DFT results

MoNi5 (space group P-62m) by DFT (PBEsol) (remark: without LO-TO splitting) → ω_max(Γ) 299 1/cm
In3Ga3P5Bi (space group Cm, monoclinic) by hybrid DFT (HSE06) → hole effective mass m_h* harmonically averaged over directions 0.135 mₑ
ordered Ta2Si0.75Ge0.25 (space group P422, tetragonal) by DFT (r2SCAN) → lowest optical phonon frequency at Γ (imaginary shown as negative) 101.2 1/cm
NbRuCo2 (space group P4/mmm, tetragonal), shear strain of +3% between the [001] and [110] directions by PET-MAD-S 1.6 (machine-learned potential) (remark: without LO-TO splitting) → ω_max(Γ) 258 1/cm
YTlGeI6 (space group P312) by SevenNet-l3i5 (machine-learned potential) (remark: without LO-TO splitting) → ω_max(Γ) 151 1/cm
Cd5HgSe2Te4 (space group C2, monoclinic) by DFT (PBEsol) → calculated band gap 0.24 eV
Pt4AlGa3Ge4 (space group P-43m, cubic) by DFT (PBEsol) → density of states within about 0.4 eV of the Fermi energy 0.349 states/eV per atom, highest zone-center phonon frequency of the computed cell 272.9 1/cm, excess enthalpy over a mechanical mixture of F-43m PtGaGe and F-43m PtAlGe -0.936 meV atom⁻¹
Sc2HfCu (space group P4/mmm) by DFT (r2SCAN) → volume 20.1 Å³/atom
NaAsSe2 (space group R-3m) by vdW-DF-cx (remark: without LO-TO splitting) → ω_max(Γ) 227 1/cm
V5Pd (space group Cmmm, orthorhombic), cell parameters taken from Nb5Pd by DFT (PBEsol) (remark: without LO-TO splitting) → ω_max(Γ) 199 1/cm
Mg3Pb3Se5Te (space group P3m1, trigonal) by DFT (PBEsol) → average electron effective mass 0.56 mₑ
EuGe2-type BaSi2 by MS0 → volume 25.6 Å³/atom [experimental value: volume 25.20 Å³/atom (diffraction)]
beta-GaSe, initial structure: P63/mmc by PET-OMAD-S+D3(BJ) (machine-learned potential) → lattice thermal conductivity (κ_xx + κ_yy + κ_zz)/3 at 300 K 13.90 W/m-K, basal-plane (⊥ c) lattice thermal conductivity at T = 300 K 19.43 W/m-K, κ_ph ∥ c at 300 K 2.841 W/m-K, directionally averaged lattice thermal conductivity at 300 K without isotope scattering 14.56 W/m-K [experimental value: GaSe (P-6m2): thermal conductivity 2 W/(m K) (single crystal, along c, 300 K, read from curves of Guseinov & Rasulov 1966), thermal conductivity 16.2 W/(m K) (single crystal, in the basal plane, 300 K, read from curves of Guseinov & Rasulov 1966)]
NaLaHgBr6 (space group P312), at 1 GPa by hybrid DFT (HSE06) → lattice parameter a 7.204 angstrom, c-axis lattice parameter 6.556 angstrom, density 4.744 g/cm³, mean distance to the closest neighbouring atom 2.849 angstrom, mean distance between the sodium site and the 6 closest atoms 2.978 angstrom
BaLaIn2 (space group P4/mmm, tetragonal) by hybrid DFT (HSE06) → ΔH_f -0.54 eV atom⁻¹
NaLi2S9 (space group Imm2, orthorhombic) by MACE-MPA-0 (machine-learned potential) (remark: doubtful: it relaxed to a cell whose proportions differ from the given one's by over 8%) → volume 22.1 Å³/atom